First-principles data

At the PBEsol level, the (11-20) surface of AgCuClBr in P3m1 (4.0 Å film) shows a mean distance to the nearest neighbour of 2.299 Å, a distance between the film's outermost nuclei of 2.473 Å and a shortest distance between two atoms of 2.200 Å. According to HSE06, the (11-20) surface of ScGaN2 in P3m1 (10.1 Å film) has an ionization potential of 5.00 eV. According to PBE+D3(BJ), a freestanding sheet of In$_4$Se$_3$S in Cm (layer count 1) (remark: doubtful) has an ionization potential of 6.04 eV. According to PBEsol, InGaO$_3$ in R3c has a computed widest gap near the Fermi level of 1.672 eV and a computed gap between filled and empty levels of 1.672 eV. When InGaO3 (β-Ga2O3 type, C2/m) is measured, the band gap is 3.3 eV (approximate). At the MACE-MPA-0 (machine-learned potential) level, HfNbTiGeO$_8$ in P222 shows a highest zone-centre vibration of the computed cell of 711.3 cm⁻¹. According to PBE+D3(BJ), CuSnO$_2$ in P4mm has a lattice constant a of 3.856 Å, a density of 5.907 g/cm³, a mean distance to the nearest neighbour of 2.034 Å and a mean spacing of the layers of 4.050 Å. At the PBE level, a sheet of 6R-TaS2 in R3m (2 layers) (remark: doubtful) shows a work function of 5.91 eV. As measured, TaS2 (P63/mmc) has a work function of 5.6 eV. At the r²SCAN level, a P substitutional on C (next to 3 Si) in NbSiC$_2$ in P3m1 (substitution level 1/16) shows a substitution energy of -0.23 eV. At the optB88-vdW level, a sheet of WMoTeSe3 (remark: doubtful) shows an electron affinity of 5.26 eV. According to PBE, FeCo8S8 in Fm-3m has a volume of 13.7 Å³/atom. At the PBEsol level, an In substitutional on Ga in GaAlPAs in Pmm2 (substitution level 1/8) shows a computed widest gap near the Fermi level of 1.114 eV and a computed gap between filled and empty levels of 1.114 eV. According to PET-OMat-S+D3(BJ) (machine-learned potential), In$_4$Ga$_2$TeSe$_5$ in Cm has a volume of 28.6 Å³/atom. At the r2SCAN+rVV10 level, a Sb substitutional on Sc in ScGeBiTe$_4$ in R3m (substitution level 1/4) shows a computed widest gap near the Fermi level of 0.903 eV and a computed gap between filled and empty levels of 0.903 eV. According to PBE, MoO$_3$ in P4/nmm has a highest zone-centre vibration of the computed cell of 959.2 cm⁻¹. At the optB86b-vdW level, Zr3SnS8 in P-3m1 shows a density of states within about 0.4 eV of the Fermi level of 0.115 states/eV per atom. At the LDA level, TiSi(100) in Cmmm (3.7 Å thin film) (remark: doubtful) shows a density of states within about 0.2 eV of the Fermi level of 1.146 states/eV per atom. At the r²SCAN level, the (101) surface of ThCr2Si2-type BaRu2As2 in I4/mmm (11.8 Å film) shows a density of states within about 0.2 eV of the Fermi level of 0.580 states/eV per atom. According to PET-OMat-S (machine-learned potential), Ti$_2$CrN$_3$ in Immm (remark: without LO-TO splitting) has a highest zone-center phonon of 579 cm-1. At the PBE level, the (10-10) surface of GaAl in R-3m (10.1 Å film) (remark: doubtful) shows a density of states within about 0.2 eV of the Fermi level of 0.349 states/eV per atom. According to r²SCAN, Hf$_2$InC MAX phase has a lattice constant a of 3.309 Å and a lattice constant c of 14.78 Å. Measurements on it find a = 3.3, c = 14.73 Å (MAX phase). At the rev-vdW-DF2 level, a thin film exposing the (001) face of AuSn$_4$ (ca. 10 Å thick, outermost tin exchanged for gallium) shows a density of states within about 0.2 eV of the Fermi level of 0.489 states/eV per atom. At the r2SCAN+rVV10 level, a freestanding sheet of MoSTe in P6$_3$mc (layer count 1) shows a computed smallest direct gap of 1.614 eV. At the MACE-MPA-0+D3(BJ) (machine-learned potential) level, a neutral O vacancy (site 5 of 8) in HfZr$_2$TiO$_8$ in Pm (24-atom supercell, elemental reference states) shows a formation energy of 4.56 eV. At the PET-OMat-S (machine-learned potential) level, a neutral Mo vacancy (site 5 of 5) in WMo$_7$N$_8$ in Pmm2 (32-atom supercell, elemental reference states) shows a formation energy of -0.12 eV.